Simulation summary

r²SCAN predicts that cubic Br3CsPb (Pm-3m) has a volume of 42.0 Å3/atom. In the lab, it shows a volume of 40.45 Å³/atom (diffraction). PBEsol predicts that alpha-GeTe (R3m) (+1.6% biaxial strain in the (0001) plane) has a volume of 26.7 Å3/atom. In the lab, unstrained GeTe (Fm-3m) shows a volume of 27.27 Å³/atom (diffraction). GFN1-xTB (tight binding) gives C4Ge3HfSi6 (R3m) a volume of 15.9 Å3/atom. PBE gives ordered Zr0.25Ti0.75O2 (C222) (+1.6% biaxial strain in the (010) plane) a volume of 12.5 Å3/atom. SevenNet-l3i5 (machine-learned potential) predicts that BiCs2F6Tl (Fm-3m) has a volume of 24.7 Å3/atom. As measured, it has a volume of 23.01 Å³/atom (diffraction). AM05 gives HfLi2MoO6 (R3) a volume of 11.3 Å3/atom. r²SCAN predicts that ordered MgS0.75Te0.25 (Pm) (+0.75% uniaxial strain along [010]) has a volume of 25.1 Å3/atom. LDA gives CdHg5Te6 (C2) (+3% biaxial strain in the (001) plane) a volume of 30.2 Å3/atom. LDA predicts that γ-HTi (P4_2/mmc) (at 7.5 GPa) has a volume of 9.0 Å3/atom. PBE predicts that Nb5VN3 (Cm) (+0.75% biaxial strain in the (001) plane) has a volume of 13.2 Å3/atom. rev-vdW-DF2 predicts that Sn2CGe (Pm) has a volume of 21.2 Å3/atom. PBE gives beta-NiZn (Pm-3m) a volume of 12.0 Å3/atom. When it is measured, the volume is 12.30 Å³/atom (diffraction).